Task: estimate the HSE06 hybrid DFT result for CsKLi2Te2 (space group P4mm).
Answer: calculated smallest direct gap 2.959 eV and hole mass (harmonic mean over directions) 0.761 m_e

Measurements on Ca3GeO (Imma) find an optical gap of 0.8 eV (from a Tauc plot for a direct gap, at room temperature, by diffuse reflectance, on a pressed powder).
Task: estimate the B3PW91 result for cubic antiperovskite Ca3GeO (space group Pm-3m).
Answer: calculated smallest direct gap 0.938 eV

Task: estimate the HISS+SOC result for FrK$_3$Cl$_4$ (space group Cmmm, orthorhombic).
Answer: calculated smallest direct gap 6.487 eV, shear modulus (Hill average) 8.47 GPa, Young's modulus (Hill average) 21.64 GPa, Poisson's ratio (Hill average) 0.278, longitudinal speed of sound in a polycrystal 3.103 km/s and transverse speed of sound in a polycrystal 1.721 km/s

Task: estimate the DD-RSH-CAM+SOC result for SrIn$_2$P$_2$ (space group P6$_3$/mmc, hexagonal).
Answer: calculated smallest direct gap 0.905 eV

Q: What does DFT-LDA give for Bi$_2$S$_2$Se (space group R3m, rhombohedral)?
A: The calculated smallest direct gap is 0.254 eV.

Q: What does HSE06 hybrid DFT give for LiSrP (space group R$\bar{3}$m, rhombohedral)?
A: The calculated smallest direct gap is 2.053 eV.

As measured, SnS2 (CdI2 type, P-3m1) has a smallest direct gap of 2.88 eV (single crystal, forbidden direct transitions, optical absorption).
Q: What does r2SCAN meta-GGA give for SnS2 (space group Pnnm) (remark: doubtful: the gap is so narrow that the bands may be crossed or inverted)?
A: The calculated smallest direct gap is 0.555 eV.

In the lab, unstrained AlN (wurtzite, P63mc) shows a band gap of 6.2 eV (298 K).
Q: What does HSE06 hybrid DFT give for wurtzite aluminium nitride (space group P6$_3$mc, hexagonal) (+0.75% shear, axes [0001] and [1$\bar{1}$00])?
A: The calculated smallest direct gap is 5.643 eV, the energy relative to the unstrained cell is 0.218 meV/atom and the shear stress is 0.924 GPa.